Computed values

Na2CdI4 (space group Cmmm) / MACE-MPA-0 (machine-learned potential) / volume 38.5 Å³/atom
YHfNi4Ga2 (space group P-6m2) / HSE06 / density of states within about 0.2 eV of the Fermi level 0.531 states/eV per atom
MoV₅ (space group P4/mmm, tetragonal) / HSE06 / computed band gap 0.00 eV
MgTiF6 (space group Fm-3m) / TPSSh / computed band gap 5.98 eV
NbOClBr2 (space group C2) / r2SCAN+D3(BJ) / lowest optical phonon at the zone centre (negative if imaginary) 38.49 cm⁻¹
Bi₃Eu₂ (space group Immm, orthorhombic) / r2SCAN / formation energy -0.84 eV/atom
Ti2In (space group Cmcm) / r2SCAN / formation energy -0.21 eV/atom
O₃W (space group P4̄2₁m, tetragonal) / MACE-MPA-0 (machine-learned potential) (remark: without LO-TO splitting) / highest zone-center phonon frequency 977 cm-1
MoCo3 (space group Pmmn) / PBEsol / formation energy -0.08 eV/atom; vs observed: MoCo3 (P63/mmc): formation enthalpy = -21.2 kJ/mol (298 K, solid-electrolyte emf data)
Ge₂P₆SiZn₃ (space group C2, monoclinic) / PBEsol / hole mass (harmonic mean over directions) 0.193 m_e / shear modulus (Hill average) 51.62 GPa / Young's modulus (Hill average) 129.2 GPa / highest zone-centre vibration of the computed cell 467.7 cm⁻¹ / energy of mixing from ZnGeP2 and ZnSiP2 in the P-4m2 structure -0.470 meV/atom / Poisson's ratio (Hill average) 0.252
Ag₂AuZn (space group I4̄m2, tetragonal) / HSE06 / formation energy -0.11 eV/atom
MgMoPt6 (space group P4/mmm) / EAM (force field) / volume 15.5 Å³/atom